Computed values

Formula  Space group  System  observed  Theory  Remark  Average volume per atom [Å³ per atom]
orthorhombic BaTiO₃  -  +1% uniaxial strain parallel to [010]  unstrained BaTiO3 (Amm2): volume 12.85 Å³/atom (diffraction)  rigid-ion Morse (force field)  doubtful  13
K₂PbSnO₃  No. 5  ε_biax = +2% in the (001) plane  -  PBEsol  -  21
BaSrZrTiO₆  No. 47  under 2 GPa pressure  -  PET-OMat-S (machine-learned potential)  -  14
PdCrO₂  No. 12  +3% uniaxial strain parallel to [010]  -  PET-OMat-S (machine-learned potential)  doubtful: it relaxed to a cell whose proportions differ from the given one's by over 8%  12
TaZr3Si2Ge2  Pm  -  -  optB88-vdW  -  18
CaF2-type CoSi₂  -  +0.5% uniaxial strain parallel to [111]  unstrained CoSi2 (Fm-3m): volume 12.87 Å³/atom (diffraction)  PBE  -  13
AlGa₃P₄  No. 215  ε_biax = -1.5% in the (001) plane  -  GFN1-xTB (tight binding)  -  22
GeSiC₂  No. 156  -  -  PBEsol  -  11
CdSn₃O₄  No. 25  under 6 GPa pressure  -  r2SCAN+D3(BJ)  -  15
LiBiS2  P4/mmm  -  -  PBE  -  22
Cu₂PbTiO₄  No. 119  -  -  PBEsol  -  13
SrBiO₂Cl  No. 63  -  -  r2SCAN+rVV10  -  20
Ni5Au2  C2/m  -3% biaxial strain in the (001) plane  -  PBE  -  13
GeSc₂Te₄  No. 119  ε_biax = +2.4% in the (001) plane  -  MACE-MPA-0 (machine-learned potential)  -  31
rock-salt PbTe  Fm-3m  -0.5% biaxial strain in the (001) plane  unstrained PbTe (Fm-3m): volume 33.60 Å³/atom (diffraction)  LDA  -  32
zinc-blende ZrC  -  -  ZrC (Fm-3m): volume 12.98 Å³/atom (298 K, diffraction)  r²SCAN  -  16